DFT results

Experiment gives WS2 (R3m) an electron affinity of 3.62 eV (film, 1 layer, inverse photoemission with UPS). optB88-vdW predicts that a freestanding sheet of WS2 (P63/mmc, No. 194) (3-layer slab) has an E_vac − E_CBM of 4.2 eV.
r2SCAN+D3(BJ)-ATM gives a freestanding sheet of SnCuO2 (P4mm, No. 99) (4-layer slab) a density of states at the Fermi level of 0.211 states/eV per atom.